Calculated properties

## GaGe3N5 [P21]
r2SCAN results
average volume per atom: 12 A^3/atom

## CoPtGa<sub>2</sub>Te<sub>6</sub> [P2<sub>1</sub>/m]
r2SCAN+rVV10 results
average volume per atom: 28 A^3/atom

## CoO(OH) [Pmn2<sub>1</sub>]
r2SCAN+rVV10 results
average volume per atom: 7 A^3/atom
measured: CoO(OH) (P63/mmc): volume = 7.77 Å³/atom (diffraction)

## YSc<sub>4</sub>N<sub>5</sub> [P-3m1]
r2SCAN results
average volume per atom: 12 A^3/atom

## Ca<sub>3</sub>Co<sub>13</sub>C<sub>2</sub> [P6/mmm]
r2SCAN results
average volume per atom: 13 A^3/atom

## Li<sub>2</sub>BeGeO<sub>4</sub> [C222<sub>1</sub>]
r2SCAN+rVV10 results
average volume per atom: 10 A^3/atom

## VAg<sub>2</sub>As<sub>2</sub> [C2/m]
r2SCAN+rVV10 results
average volume per atom: 17 A^3/atom

## VSbF8 [P-1]
r2SCAN+rVV10 results
average volume per atom: 14 A^3/atom

## ZrRu2O7 [P2/c]
r2SCAN+rVV10 results
average volume per atom: 11 A^3/atom

## BaCaSi [Pnma]
r2SCAN results
average volume per atom: 33 A^3/atom

## MoAu<sub>3</sub>P<sub>2</sub> [Pm]
r2SCAN+rVV10 results
average volume per atom: 16 A^3/atom

## DyPtAu [Cmcm]
r2SCAN results
average volume per atom: 20 A^3/atom

## Ba<sub>3</sub>IrO<sub>5</sub> [I4/mmm]
r2SCAN results
average volume per atom: 20 A^3/atom

## Ta2SbO7 [R-3]
r2SCAN+rVV10 results
average volume per atom: 13 A^3/atom

## Cu<sub>2</sub>TaO<sub>3</sub> [P-31m]
r2SCAN results
average volume per atom: 13 A^3/atom

## ZnFeIn<sub>2</sub>Ga<sub>2</sub>O<sub>7</sub>N [Cm]
r2SCAN+U results
average volume per atom: 12 A^3/atom